Computed values

PbPt2O3 (No. 65) by PET-OMat-S (machine-learned potential) -> average volume per atom 15.8 Å3/atom
Re2Mo2S7Se (No. 156) by PBE+D3(BJ) -> average volume per atom 17.3 Å3/atom
InGaSb2 (P1), Cm order with 58% unlike pairs by PBEsol -> average volume per atom 31.5 Å3/atom
Ni2Ga3 (P-3m1) by PET-OMat-S (machine-learned potential) -> average volume per atom 14.1 Å3/atom [experiment: volume = 13.89 Å³/atom (diffraction)]
LaCeCu2Sn2 (No. 164) by PBE -> average volume per atom 24.4 Å3/atom
Sc2InAl3Cd3O12 (Cm) by PBEsol -> average volume per atom 12.0 Å3/atom
Sr2HfTiO6 (P4/m) by PBEsol -> average volume per atom 12.7 Å3/atom
ordered Mg0.5Zn0.5O (No. 156), ε_[1-100] = -0.5%, uniaxial by rigid-ion Morse (force field) -> average volume per atom 11.8 Å3/atom